Simulation summary

HSE06@PBE run on ordered Mg0.5Zn0.5O (R3m), pressurized to 4 GPa finished: calculated minimum direct band gap = 3.557 eV [expt.: Mg0.5Zn0.5O (alloy, P63mc): band gap = 4.5 eV (film)]